Within HSE06 hybrid DFT, monoclinic ZrO2 (P21/c) is found to have a computed bandgap energy of 5.21 eV. As measured, it has a band gap of 5.5 eV. famatinite (Cu3SbS4) was studied in HSE06 hybrid DFT, where its computed bandgap energy equals 0.82 eV. Measurements on it find a band gap of 0.74 eV (famatinite, 298 K). Within G0W0 with spin-orbit coupling, Cs2Bi2O5 (P1) is found to have a computed bandgap energy of 3.80 eV. Within HSE06 hybrid DFT, half-Heusler YNiBi is found to have a computed bandgap energy of 0.31 eV. C2H6Te2 (C2/c) was studied in evGW0, where its computed bandgap energy equals 3.09 eV. Within HSE06 hybrid DFT, BiCu3S4 (Pmn2_1) is found to have a computed bandgap energy of 0.00 eV. Within HSE06 hybrid DFT, Ba3FeSbO7 (I4mm) is found to have a computed bandgap energy of 2.53 eV. Within GW (G0W0 from r2SCAN), hexagonal Li2O2 (P63/mmc) (start: r²SCAN) is found to have a computed bandgap energy of 6.15 eV. When it is measured, the optical gap is 3.0 eV (powder, 295 K, UV/Vis diffuse reflectance). PdCu3Au4 (P4/mmm) was studied in r2SCAN meta-GGA, where its computed bandgap energy equals 0.00 eV. Within HSE06 hybrid DFT, CaCuSF (P4/nmm) is found to have a computed bandgap energy of 2.98 eV. Within G0W0 with spin-orbit coupling, Li5GaF8 (Cmmm) is found to have a computed bandgap energy of 12.40 eV. Within HSE06 hybrid DFT, Zn2TiON2 (P21) is found to have a computed bandgap energy of 3.81 eV. Ca5Ni3 (C2/m) was studied in r2SCAN meta-GGA, where its computed bandgap energy equals 0.00 eV. Within HSE06 hybrid DFT, Cd3MnS4 (P-43m) is found to have a computed bandgap energy of 2.32 eV. HgBeTe2 (I-42d) was studied in HSE06 hybrid DFT, where its computed bandgap energy equals 1.91 eV. Within GW (G0W0 from HSE06), Ga2Al4O9 (C2/m) (start: HSE06) is found to have a computed bandgap energy of 7.24 eV. La2PtZn (P2_1/m) was studied in r2SCAN meta-GGA, where its computed bandgap energy equals 0.00 eV. Within r2SCAN0, LiSiBO4 (I-4) is found to have a computed bandgap energy of 9.91 eV. tetragonal ZrOS (P4/nmm) was studied in HSE06 hybrid DFT, where its computed bandgap energy equals 1.66 eV. Within G0W0 with spin-orbit coupling, Ca3Sn2O7 (Cmcm) is found to have a computed bandgap energy of 4.88 eV. NaHgPO4 (Cmcm) was studied in HSE06 hybrid DFT, where its computed bandgap energy equals 3.32 eV. Within HSE06 hybrid DFT, CrO2 (Pnma) is found to have a computed bandgap energy of 1.42 eV. cubic antiperovskite Li3OCl was studied in HSE06 hybrid DFT, where its computed bandgap energy equals 6.43 eV. rock-salt SrS was studied in HSE06 hybrid DFT, where its computed bandgap energy equals 3.47 eV. Experiment gives it a band gap of 4.1 eV. Within HSE06 hybrid DFT, La3InO6 (Cmc2_1) is found to have a computed bandgap energy of 4.35 eV. Within HSE06 hybrid DFT, BaP3 (C2/m) is found to have a computed bandgap energy of 0.43 eV. Ba3Al3N5 (P-1) was studied in GW (G0W0 from HSE06), where its computed bandgap energy equals 3.37 eV. Rb2AlH5 (Pnma) was studied in r2SCAN meta-GGA, where its computed bandgap energy equals 3.77 eV.